Crystal  Symmetry  Case  measured  Method  Theoretical band gap [eV]
triclinic BaCdAs2O7  P-1, #2  (001)-plane biaxial strain: +1.5%  -  HSE06@PBE  4.31
trigonal ordered CdS0.5Se0.5  P3m1, #156  (0001)-plane biaxial strain: -2.4%  -  DFT (r2SCAN)  1.04
SrSnO2  P4mm  -  -  DFT (PBE)  1.09
tetragonal strontium gallium tantalate  I4/m, #87  -  -  LDA (VWN)  4.08
γ-TaNO  -  -  band gap = 2.03 eV (powder, optical)  PBE0@PBE  4.21
monoclinic TiMoS4  Cm, #8  -  -  DFT (LDA)  0.00
δ′-NbN  P63/mmc  -1% uniaxial strain along [0001]  unstrained NbN (δ, cubic, Fm-3m): band gap = 0 eV (a metal, no gap)  DFT (PBE)  0.00
HfO2  Pca21  -  HfO2 (phase not stated): band gap = 6.0 eV (gate oxide)  DFT (LDA)  4.20
hexagonal AlP2N3  P-6m2, #187  -  -  PBE+D3(BJ)  0.00
Ga4SeS3  P3m1  +0.75% biaxial strain in the (0001) plane  -  PBE0@PBE  2.67
rhombohedral MgIn2As2  R-3m, #166  -  -  DFT (PBE)  0.00
orthorhombic LuGaAlN3  Imm2, #44  -  -  PBE0@PBE  3.39
monoclinic MoCrSi2  P21, #4  -  -  DFT (PBEsol)  0.00
monoclinic FeTi2S2Se2  C2/m, #12  -  -  hybrid DFT (HSE06)  0.00
CoNiGeSi  Pmm2  +0.8% uniaxial strain along [001]  -  WC  0.00
tetragonal ZnNb2Se6  P42/mnm, #136  -  -  HSE03  0.00